## γ-CuI in F-43m
PBEsol results
V/N: 26.2 Å³ per atom
experimental value: volume 29.08 Å³/atom (diffraction)

## cubic antiperovskite Ca₃GeO
r²SCAN+D3(BJ) results
formation enthalpy: -1.79 eV/atom

## MgTe₄Y₂ in R3̄m
HSE06+D3 results
crystal density: 5.259 g/cm³
average nearest-neighbor distance: 2.963 Å
cell parameter a: 4.308 Å
cell parameter along the c axis: 41.99 Å
average Y-site bond length (6 nearest neighbors): 3.087 Å

## MnGa in P213
PBEsol results
remark: without LO-TO splitting
maximum zone-center phonon frequency (no LO-TO splitting): 298 1/cm

## As₃B₄Bi₃In₂ in P3m1, lattice parameters set to In₂B₄As₃Sb₃ values
PET-OMAD-S (machine-learned potential) results
remark: without LO-TO splitting
maximum zone-center phonon frequency (no LO-TO splitting): 659 1/cm

## AlB2-type B₂Zr
MS-PBEl results
V/N: 10.3 Å³ per atom
experimental value: volume 10.18 Å³/atom (diffraction)

## NiPtAl2 in P4/mmm
SevenNet-l3i5 (machine-learned potential) results
remark: doubtful: it relaxed to a cell whose proportions differ from the given one's by over 8%; without LO-TO splitting
maximum zone-center phonon frequency (no LO-TO splitting): 336 1/cm

## cubic CaO₃Si perovskite, +4.5% equibiaxial strain in (110), other strain components zero
HSE06 results
remark: without LO-TO splitting
maximum zone-center phonon frequency (no LO-TO splitting): 664 1/cm

## FeB-type SiTi
PBEsol results
minimum optical phonon frequency ω_min at the Γ point (imaginary modes negative): 170.8 1/cm

## MoNb₆Zn in I4/mmm
PBEsol results
density of states within about 0.2 eV of the Fermi energy: 1.061 states/eV per atom
G_H: 44.33 GPa
Hill-averaged Young's modulus: 123.2 GPa
single-crystal elastic constant C11: 265.4 GPa
single-crystal elastic constant C12: 157.8 GPa
single-crystal elastic constant C13: 140.2 GPa

## AuO₈RbS₂ in P1̄
PBEsol results
formation enthalpy: -1.31 eV/atom

## HfSb₂ in P4/nmm, sheared by +6.75% between the [110] and [001] axes
PBEsol results
remark: without LO-TO splitting
maximum zone-center phonon frequency (no LO-TO splitting): 207 1/cm

## ordered InP₀.₅As₀.₅ in P2₁/m
PET-OMAD-S (machine-learned potential) results
G_H: 23.43 GPa
Hill-averaged Young's modulus: 61.17 GPa
VRH Poisson's ratio: 0.305
estimated Vickers hardness (empirical correlation): 3.537 GPa
v_L (polycrystal): 4.030 km/s
transverse wave speed c_T in a polycrystalline solid: 2.133 km/s

## O₈Si₂TaY in I4̄m2
PBEsol results
theoretical min. direct gap: 3.658 eV

## ordered Hf₁.₅Ti₀.₅Rh in P4mm
SCAN results
V/N: 17.3 Å³ per atom

## CoDySi in P4/nmm
PBEsol results
formation enthalpy: -0.80 eV/atom